DFT results

Q: What does CHGNet 0.3.0 (machine-learned potential) give for BaSnHf2O6 [Pmm2]?
A: The volume is 15 Å³/atom.

Q: What does PBEsol give for NbTi3Si3Ge [Pm] ([010]–[001] shear strain: +3%)?
A: The density of states within about 0.2 eV of the Fermi level is 0.597 states/eV per atom, the energy relative to the unstrained cell is 7.263 meV/atom and the shear stress is 5.209 GPa.

Q: What does SevenNet-l3i5+D3(BJ) (machine-learned potential) give for PbSi5C6 [P3m1]?
A: The bulk modulus is 201 GPa.

Q: What does r2SCAN give for SnHg3Se2Te2 [Pm]?
A: The density of states within about 0.2 eV of the Fermi level is 0.399 states/eV per atom.

Task: estimate the PBE result for VCo3N [Pm-3m] ((001)-plane biaxial strain: +1%).
Answer: net moment 1.0 μB/atom

Task: estimate the GFN1-xTB (tight binding) result for SnSi [F-43m] (-4.5% biaxial strain in the (111) plane).
Answer: volume 26 Å³/atom

Q: What does PET-OMat-S+D3(BJ) (machine-learned potential) give for Hf3Si3N8 [P-6]?
A: The lowest optical phonon at the zone centre (negative if imaginary) is -147.3 cm⁻¹.

Task: estimate the PBE result for α-PbO2-type SnO2.
Answer: volume 12 Å³/atom
In the lab, SnO2 (P42/mnm) shows a volume of 11.91 Å³/atom (diffraction).

Task: estimate the revPBE result for InBN2 [R3m] (remark: doubtful: it includes the strain energy of another functional's geometry).
Answer: energy of formation 0.3 eV/atom

Q: What does PBEsol give for a sheet of SnCdSSe (on the lattice of SnGeSSe)?
A: The work function is 4.0 eV.

Task: estimate the r2SCAN result for Ba2RuMnO6 [C2/m].
Answer: largest spin moment on one atom 4.140 μB

Q: What does r2SCAN give for MgZnGe2O6 [R3]?
A: The energy of formation is -2.1 eV/atom.

Task: estimate the PBEsol result for ordered Sn0.25Si0.75 [P3m1] (uniaxially strained by +1.6% along [11-20]) (remark: doubtful: it includes the strain energy of another functional's geometry).
Answer: energy relative to the unstrained cell 0.571 meV/atom

Task: estimate the GFN1-xTB (tight binding) result for WTiS3Se [P3m1] (P = 1.5 GPa) (remark: doubtful: it relaxed to a cell whose proportions differ from the given one's by over 8%).
Answer: volume 17 Å³/atom

Q: What does vdW-DF give for MoZrN2 [P4/mmm]?
A: The volume is 12 Å³/atom.

Task: estimate the MACE-MPA-0 (machine-learned potential) result for Rb3Sr [Pm-3m].
Answer: volume 81 Å³/atom

Task: estimate the HSE06 result for sulvanite-type Cu3TaSe4 [P-43m] (-1.5% uniaxial strain along [111]).
Answer: calculated band gap 2.5 eV
Experiment gives unstrained Cu3TaSe4 (P-43m) a band gap of 2.43 eV (powder, optical absorption).

Q: What does revPBE give for YScN2 [C2/m]?
A: The energy of formation is -1.6 eV/atom.

Task: estimate the RPBE result for CoRu [Pm-3m] (constrained to the CoFe lattice).
Answer: density of states within about 0.2 eV of the Fermi level 1.689 states/eV per atom, mean Fermi velocity 3.215 10⁵ m/s, spin polarisation near the Fermi level -48.76 % and largest spin moment on one atom 1.423 μB

Task: estimate the SevenNet-0 (machine-learned potential) result for wurtzite AlN.
Answer: volume 11 Å³/atom
Experiment gives it a volume of 10.43 Å³/atom (diffraction).

Task: estimate the PET-OMat-S (machine-learned potential) result for Sn2PbSeTe2 [P3m1].
Answer: shear modulus (Hill average) 13.62 GPa, Young's modulus (Hill average) 35.34 GPa, elastic constant C11 58.12 GPa, elastic constant C12 19.26 GPa, elastic constant C13 22.48 GPa and elastic constant C33 29.92 GPa

Task: estimate the SevenNet-0 (machine-learned potential) result for MgHf2O5 [Cmcm] (+1% biaxial strain in the (010) plane).
Answer: volume 14 Å³/atom

Task: estimate the PBEsol result for Al2NP [R3m] (uniaxially strained by -3% along [1-100]).
Answer: calculated band gap 0.0 eV

Task: estimate the PW91 result for Li2PtF6 [P4_2/mnm] (remark: doubtful).
Answer: hole mass (harmonic mean over directions) 5.053 m_e